Simulation summary

When a sheet of In2SeS (two layers, turned 180°, Se over In) is calculated with HSE06, the calculated electronic band gap is 2.03 eV.

We ran HSE06 on a sheet of CoI2 (two layers, parallel, I over I) and found that its calculated electronic band gap is 0.00 eV.

We ran PBEsol on Cd2ZnSeSTe (Pmn2_1, #31) (2 + 2 superlattice) and found that its calculated electronic band gap is 0.36 eV.

When a sheet of Si3H (two layers, turned 180°, H over H) is calculated with PBE0@PBE, the calculated electronic band gap is 2.17 eV.

We ran PBE on AlGaAsSb (Pm) (1 + 1 superlattice) and found that its calculated electronic band gap is 0.00 eV.

When RuPtIr2Co2 (Pm, #6) (2 + 2 superlattice) is calculated with LDA, the calculated electronic band gap is 0.00 eV.

We ran PBE on Sc2TaNbO8 (Cmmm, #65) (1 + 1 superlattice) and found that its calculated electronic band gap is 2.26 eV.

Experiment gives LaScO3 (Pnma) a band gap of 6.0 eV (onset of optical conductivity). When LaScO3 (P6_3/mmc, #194) is calculated with PBE, the calculated electronic band gap is 3.27 eV.